Compound	Symmetry	Case	Method	Remark	Result	measured
NbN	#109	-	r2SCAN	-	heat of formation -1.3 eV/atom	NbN (phase not stated): formation enthalpy -236.4 kJ/mol (298.15 K)
TaNb3Pt4In3Ga	#23	(001) slab	r2SCAN+rVV10	may be polar	γ_surf 2.4 J/m^2	-
Cs3As	#185	(21-30) slab	r2SCAN+rVV10	may be polar	γ_surf 0.3 J/m^2	-
Cs2SiAs2	#132	-	r2SCAN+rVV10	-	bulk modulus B 18 GPa	-
LiLa2LuSi2O8F2	#4	-	PBE0	-	volumetric mass density 5.52 g/cm^3; energy relative to competing phases 43 meV per atom	-
Ga4Si3P3N13	#218	-	r2SCAN	-	heat of formation -0.8 eV/atom	-
La3AsSe3	#161	-	r2SCAN	-	heat of formation -2.2 eV/atom	-
BaHf(BO3)2	#148	-	r2SCAN	-	volume 13 Å^3/atom	BaHf(BO3)2 (R3c): volume 13.00 Å³/atom (295 K, diffraction)
TiIrGe	#62	-	r2SCAN	-	calculated energy band gap 0.0 eV	band gap 0 eV (a metal, no gap)
Co8NiCu6	#164	-	r2SCAN	-	shear elastic modulus 83 GPa; Young's modulus of elasticity 219 GPa	-
Ac3Au3Sb4	I-43d	-	r2SCAN	-	magnetic moment per atom 0.0 μB per atom	-
SmOI	P4/nmm	-	r2SCAN	-	bulk modulus B 26 GPa	-
Ca3Al2Te2O12	#142	-	r2SCAN	-	volumetric mass density 4.29 g/cm^3; energy relative to competing phases 40 meV per atom; cohesive energy 5.21 eV/atom	-
Cd7TlP16	#1	-	r2SCANh	-	volume 24 Å^3/atom	-
ZnAl2	P-3m1	(10-12) surface	r2SCAN	-	workfunction 4.1 eV	-
Fr2Mo2O7	#2	(100) slab	r2SCAN	-	γ_surf 0.1 J/m^2	-